DFT results

Crystal & Symmetry & System & Functional & Remark & Result & experimental value \\
\hline
ordered Hf0.2Ti0.8N & I4/mmm & uniaxial strain ∥ [110]: +2.25% & DFT (PBEsol) & - & density of states within about 0.2 eV of the Fermi level 0.416 states/eV per atom; energy relative to the unstrained cell 8.249 meV/atom; uniaxial stress, positive in tension 11.36 GPa & - \\
Sc4PSe3 & I4/mmm & using the Sc4AsSe3 cell parameters & AM05 & - & density of states within about 0.2 eV of the Fermi level 0.434 states/eV per atom & - \\
Mg4Pt2GaSn & P-6m2 & uniaxial strain ∥ [1-100]: -0.5% & hybrid DFT (HSE06) & - & density of states within about 0.2 eV of the Fermi level 0.145 states/eV per atom & - \\
Ce2O2Cl5 & Cmmm & -2.25% biaxial strain parallel to (010) & MS0 & - & density of states within about 0.2 eV of the Fermi level 0.613 states/eV per atom; energy relative to the unstrained cell 13.62 meV/atom; mean in-plane stress, positive in tension -3.653 GPa & - \\
Sr2IrInO6 & C2/m & -0.75% biaxial strain parallel to (001) & DFT (r2SCAN) & - & density of states within about 0.2 eV of the Fermi level 0.391 states/eV per atom; spin polarisation near the Fermi level -99.41 %; largest spin moment on one atom 1.162 μB; energy relative to the unstrained cell 1.067 meV/atom; mean in-plane stress, positive in tension -1.637 GPa & - \\
Mn6FeAlO2 & Fm-3m & - & LDA+U & - & density of states within about 0.2 eV of the Fermi level 0.560 states/eV per atom; spin polarisation near the Fermi level -18.28 %; largest spin moment on one atom 3.804 μB & - \\
PtCuF4 & Immm & - & DFT (PBEsol) & - & density of states within about 0.2 eV of the Fermi level 0.529 states/eV per atom; spin polarisation near the Fermi level -65.29 %; largest spin moment on one atom 0.411 μB & - \\
YNiCuZn & R3m & uniaxial strain ∥ [11-20]: +1% & optB88-vdW & - & density of states within about 0.2 eV of the Fermi level 0.568 states/eV per atom; mean Fermi velocity 5.103 10⁵ m/s & - \\
WPtNi2Ge2 & P4mm & - & optB88-vdW & - & density of states within about 0.2 eV of the Fermi level 0.689 states/eV per atom & - \\
SnSeTe & C2/m & - & DFT-LDA & doubtful: the average over energy may be far from the value at the Fermi level itself, and can even change the other way & density of states within about 0.2 eV of the Fermi level 0.415 states/eV per atom & - \\
Ta3SnC & Cmcm & - & DFT (r2SCAN) & - & density of states within about 0.2 eV of the Fermi level 0.530 states/eV per atom; shear modulus (Hill average) 63.39 GPa; Young's modulus (Hill average) 171.2 GPa; Poisson's ratio (Hill average) 0.350; longitudinal speed of sound in a polycrystal 4.441 km/s; transverse speed of sound in a polycrystal 2.134 km/s & - \\
CaMn2Sb2 & P-3m1 & - & DFT (PBEsol) & not the ground state & density of states within about 0.2 eV of the Fermi level 1.104 states/eV per atom; spin polarisation near the Fermi level -39.44 %; largest spin moment on one atom 2.955 μB & ordered moment 2.8 μB (trigonal CaAl2Si2-type, for Mn, neutron diffraction) \\